Calculated properties

* rhombohedral SnZnS2 (R3m, #160): GLLB-SC directional harmonic mean hole mass ⟨1/mh*⟩⁻¹ 0.633 m_e
* tetragonal MgO (magnesium oxide) (P4_2/mnm, #136), uniaxial strain ε = +1% along [001]: DFT (PBE) directional harmonic mean hole mass ⟨1/mh*⟩⁻¹ 2.001 m_e, energy relative to the unstrained structure 0.486 meV/atom, uniaxial stress σ (positive in tension) 1.240 GPa
* La2PbTiO6 (R-3), +3.6% biaxial strain in the (0001) plane, other dimensions held: DFT (PBE) directional harmonic mean hole mass ⟨1/mh*⟩⁻¹ 1.716 m_e, energy relative to the unstrained structure 31.36 meV/atom, half-trace of the in-plane stress tensor (compression negative) 8.556 GPa
* rhombohedral BiSbSe2Te (R3m, #160): PBE+D3(BJ) directional harmonic mean hole mass ⟨1/mh*⟩⁻¹ 0.129 m_e, arithmetic mean of the Voigt and Reuss shear moduli 24.63 GPa, VRH Young's modulus 61.21 GPa, c11 83.60 GPa, c12 24.11 GPa
* wurtzite AlN (P63mc), -0.8% uniaxial strain along [11-20]: r2SCAN+D3(BJ) directional harmonic mean hole mass ⟨1/mh*⟩⁻¹ 0.684 m_e
* tetragonal Cs3ZnBr5 (I4/mcm, #140), (001) in-plane biaxial strain of -4.5%: DFT (PBEsol) (remark: doubtful) directional harmonic mean hole mass ⟨1/mh*⟩⁻¹ 1.495 m_e
* orthorhombic BrF3 (bromine trifluoride) (Cmc2_1, #36), uniaxial strain ε = +3% along [001]: DFT (r2SCAN) directional harmonic mean hole mass ⟨1/mh*⟩⁻¹ 1.872 m_e
* orthorhombic SrBiCuO3 (Cmcm, #63): DFT (PBE) directional harmonic mean hole mass ⟨1/mh*⟩⁻¹ 1.353 m_e
* orthorhombic SrHgPBr (Pmm2, #25): r2SCAN+D3(BJ) directional harmonic mean hole mass ⟨1/mh*⟩⁻¹ 0.949 m_e
* tetragonal ordered Hf0.25Zr0.75O2 (P-4m2, #115): rSCAN (remark: doubtful) directional harmonic mean hole mass ⟨1/mh*⟩⁻¹ 1.536 m_e
* Cu2InGaO4 (P-3m1): DFT-LDA (remark: doubtful) directional harmonic mean hole mass ⟨1/mh*⟩⁻¹ 2.343 m_e
* monoclinic Mg2YPO6 (Cc, #9), lattice parameters set to Mg2YVO6 values: r2SCAN+rVV10 (remark: doubtful) directional harmonic mean hole mass ⟨1/mh*⟩⁻¹ 3.490 m_e
* t-zirconium dioxide, (100)-plane biaxial strain: -4.5%, cell clamped out of plane: RPBE (remark: doubtful) directional harmonic mean hole mass ⟨1/mh*⟩⁻¹ 1.055 m_e
* orthorhombic CuGaSTe (I2_12_12_1, #24), (010) in-plane biaxial strain of -1.6%: PBE+D3(BJ) (remark: doubtful: the gap is so narrow that the bands may be inverted) directional harmonic mean hole mass ⟨1/mh*⟩⁻¹ 0.126 m_e
* orthorhombic TiGeO4 (Pmmm, #47), ε = +2% along [100], all other strain components zero: DFT (PBE) directional harmonic mean hole mass ⟨1/mh*⟩⁻¹ 1.749 m_e, energy relative to the unstrained structure 5.636 meV/atom, uniaxial stress σ (positive in tension) 8.973 GPa
* rhombohedral molybdenum disulphide: DFT-LDA directional harmonic mean hole mass ⟨1/mh*⟩⁻¹ 0.676 m_e; vs measured: MoS2 (2H, P63/mmc): hole mass 0.8 m_e (in the basal plane, 20 K, ARPES)
* tetragonal Cs2SrV4O12 (P4/mmm, #123), uniaxial strain ε = -3% along [001]: DFT (r2SCAN) directional harmonic mean hole mass ⟨1/mh*⟩⁻¹ 2.472 m_e, energy relative to the unstrained structure 4.055 meV/atom, uniaxial stress σ (positive in tension) -2.029 GPa
* orthorhombic In5Al2PAs6 (Imm2, #44), (001)-plane biaxial strain: -1.5%, cell clamped out of plane: DFT (PBE) directional harmonic mean hole mass ⟨1/mh*⟩⁻¹ 0.095 m_e
* cerussite (lead carbonate), (001) in-plane biaxial strain of +1%: r2SCAN+rVV10 directional harmonic mean hole mass ⟨1/mh*⟩⁻¹ 1.451 m_e, energy relative to the unstrained structure 0.483 meV/atom, half-trace of the in-plane stress tensor (compression negative) 0.786 GPa
* antifluorite lithium telluride, pressurized to 1.5 GPa: DFT (PBE) directional harmonic mean hole mass ⟨1/mh*⟩⁻¹ 0.452 m_e
* trigonal AgCuCl2 (P3m1, #156): DFT (PBE) directional harmonic mean hole mass ⟨1/mh*⟩⁻¹ 0.851 m_e
* orthorhombic GeSi2O6 (C222, #21), lattice parameters set to SnSi2O6 values: DFT (PBE) (remark: doubtful) directional harmonic mean hole mass ⟨1/mh*⟩⁻¹ 3.112 m_e
* orthorhombic zinc tin nitride (Pna2_1, #33): revPBE+D3(BJ) directional harmonic mean hole mass ⟨1/mh*⟩⁻¹ 0.170 m_e
* trigonal ordered In0.5Al0.5N (P3m1, #156), uniaxial strain ε = -1.5% along [0001]: DFT-LDA directional harmonic mean hole mass ⟨1/mh*⟩⁻¹ 0.464 m_e
* trigonal ordered AlSe0.75S0.25 (P3m1, #156): PBE+D3(BJ) directional harmonic mean hole mass ⟨1/mh*⟩⁻¹ 0.463 m_e
* WO3 (P-421m), -1.2% biaxial strain in the (001) plane: BLYP (remark: doubtful) directional harmonic mean hole mass ⟨1/mh*⟩⁻¹ 1.540 m_e
* orthorhombic PbSrZr2O6 (Amm2, #38): mBJ directional harmonic mean hole mass ⟨1/mh*⟩⁻¹ 1.808 m_e
* tetragonal Si2CGe (I-42d, #122), (001)-plane biaxial strain: +2%, cell clamped out of plane: GLLB-SC directional harmonic mean hole mass ⟨1/mh*⟩⁻¹ 0.466 m_e
* trigonal PbHgS2 (P3m1, #156): DFT-LDA directional harmonic mean hole mass ⟨1/mh*⟩⁻¹ 0.597 m_e
* CsPbI3 (Pm-3m), on the lattice of CsPbBr3: DFT (PBE) directional harmonic mean hole mass ⟨1/mh*⟩⁻¹ 0.060 m_e
* orthorhombic Ca3Ti2SnO9 (Amm2, #38): LAK directional harmonic mean hole mass ⟨1/mh*⟩⁻¹ 2.696 m_e
* monoclinic ordered In0.625Ga0.375Se (C2, #5): AM05 directional harmonic mean hole mass ⟨1/mh*⟩⁻¹ 0.304 m_e